Measurements on unstrained Al5C3N (P63mc) find a volume of 11.22 Å³/atom (diffraction). We ran PET-MAD-S 1.6 (machine-learned potential) on Al5C3N in P63/mmc (+1% uniaxial strain along [0001]) and found that its volume is 11 Å³ per atom.

When NaAuH2O2 in Pm (under 8 GPa pressure) is calculated with GGA-PBEsol, the density of states within about 0.2 eV of the Fermi level is 0.103 states/eV per atom.

We ran DFT-LDA on Na4CuO3 in Cc and found that its net moment is 0.1 μB per atom.

When alpha-Ti in P63/mmc (+1% biaxial strain in the (0001) plane, other dimensions held) is calculated with GGA-PBE, the density of states within about 0.2 eV of the Fermi level is 1.111 states/eV per atom, the mean Fermi velocity is 2.685 10⁵ m/s, the energy relative to the unstrained cell is 1.712 meV/atom and the mean in-plane stress, positive in tension is 2.463 GPa.

We ran PET-OMat-S (machine-learned potential) on InGaO3 in R-3 (under uniaxial strain of -0.5% in the [1-100] direction) and found that its energy relative to the unstrained cell is 0.188 meV/atom and its uniaxial stress, positive in tension is -1.033 GPa.

Experiment gives unstrained Rb (body-centered cubic, Im-3m) a density of 1.532 g/cm³. When bcc Rb (under uniaxial strain of +3% in the [001] direction) is calculated with GGA-PBEsol, the density is 1.673 g/cm³, the mean distance to the nearest neighbour is 4.796 Å, the shortest distance from Rb to its first shell of neighbours is 4.796 Å, the longest distance from Rb to its first shell of neighbours is 4.796 Å and the mean transverse strain is -1.714 %.

When AlB3P4 in P-43m (+4.5% uniaxial strain along [111]) is calculated with GFN1-xTB (tight binding) (remark: doubtful: the gap is so narrow that the bands may be inverted), the hole mass (harmonic mean over directions) is 0.146 m_e.

When Ru3Ga in P6_3/mmc is calculated with LAK (remark: doubtful: it includes the strain energy of another functional's geometry), the energy of formation is 0.0 eV per atom.

We ran MACE-MPA-0 (machine-learned potential) on Ba2RuSnO6 in P4/mmm and found that its shear modulus (Hill average) is 70.86 GPa, its Young's modulus (Hill average) is 181.3 GPa, its elastic constant C11 is 230.0 GPa, its elastic constant C12 is 82.95 GPa, its elastic constant C13 is 95.10 GPa and its elastic constant C33 is 229.0 GPa.

We ran GGA-PBEsol on In2GaAl3N6 in P3m1 (under 10 GPa pressure) and found that its mean electron mass is 0.19 electron masses.

We ran GGA-PBE on Ga8P5As3 in Pm ((100) plane strained biaxially by +1%) and found that its volume is 22 Å³ per atom.

We ran r²SCAN on a sheet of GeSe (+0.5% biaxial strain in its plane) (remark: doubtful) and found that its ionization potential is 5.9 eV.

When Sb2O5 in P21/c is calculated with r²SCAN, the mean electron mass is 0.25 electron masses.

When Gd2CuO4 in I4/mmm (-1.5% uniaxial strain along [001]) is calculated with GGA-PBEsol, the largest spin moment on one atom is 6.896 μB.

When HfTaMoC3 in P-3m1 (P-3m1 order with 33% unlike pairs) is calculated with r²SCAN, the volume is 11 Å³ per atom.

When InGaAs2 in P3m1 ((0001) plane strained biaxially by -0.5%) is calculated with GGA-PBE, the lattice constant a is 4.189 Å, the lattice constant c is 6.969 Å, the density is 5.242 g/cm³, the mean distance to the nearest neighbour is 2.538 Å, the shortest distance from As to its first shell of neighbours is 2.495 Å and the longest distance from As to its first shell of neighbours is 2.680 Å.

We ran GGA-PBEsol on PbZrO3 in Amm2 (under 1.5 GPa pressure) (remark: without LO-TO splitting) and found that its top optical phonon is 567 cm⁻¹.

As measured, C (P63/mmc) at ambient pressure has a = 2.52, c = 4.12 Å (diffraction). As measured, C (hexagonal (graphite), P63/mmc) at ambient pressure has a density of 2.25 g/cm³. When lonsdaleite (C) in P63/mmc (at 6 GPa) is calculated with GGA-PBEsol, the lattice constant a is 2.490 Å, the lattice constant c is 4.146 Å, the density is 3.583 g/cm³, the mean distance to the nearest neighbour is 1.529 Å, the shortest distance from C to its first shell of neighbours is 1.529 Å and the longest distance from C to its first shell of neighbours is 1.552 Å.

We ran WC on rutile (TiO2) ((001) plane strained biaxially by +0.75%) and found that its lowest optical phonon at the zone centre (negative if imaginary) is 55.77 cm⁻¹.

We ran GGA-PBEsol on In2PAs in P3m1 and found that its lattice constant a is 4.223 Å, its lattice constant c is 20.70 Å, its density is 5.229 g/cm³, its mean distance to the nearest neighbour is 2.569 Å and its shortest distance from In to another atom is 2.542 Å.

We ran PET-OMat-S (machine-learned potential) on TiGeSi in F222 and found that its volume is 15 Å³ per atom.

When CoNiCu2 in Pmm2 is calculated with r²SCAN (remark: doubtful: it includes the strain energy of another functional's geometry), the energy of formation is 0.1 eV per atom.

When SrSi2 in I4/mmm is calculated with optB88-vdW, the lowest optical phonon at the zone centre (negative if imaginary) is 165.1 cm⁻¹.

When MnO2 (P42/mnm) at ambient pressure is measured, the volume is 9.24 Å³/atom (diffraction). We ran GGA-PBE on MnO2 in P42nm (at 8 GPa) and found that its volume is 9 Å³ per atom.